Calculated properties

IrPCl2 in P3m1 by r2SCAN => Eg (r2SCAN, no SOC) 2.63 eV
NaTeF5 in Pnma by r2SCAN => Eg (r2SCAN, no SOC) 5.96 eV
RbNbS3 in Cmc2_1 by r2SCAN => Eg (r2SCAN, no SOC) 0.80 eV
PtSbAs in P2_13 by r2SCAN => Eg (r2SCAN, no SOC) 0.14 eV
AgBr2Cl5 in P1 by r2SCAN => Eg (r2SCAN, no SOC) 1.57 eV
PdP2O6 in Pmna by r2SCAN => Eg (r2SCAN, no SOC) 2.21 eV
YBiO3 in R3c by r2SCAN => Eg (r2SCAN, no SOC) 3.59 eV [experiment: YBiO3 (defective fluorite-type cubic, Fm-3m): smallest direct gap 3.6 eV (film, spectroscopic ellipsometry and optical transmission)]
Rb3NbSe4 in I-43m by r2SCAN => Eg (r2SCAN, no SOC) 2.11 eV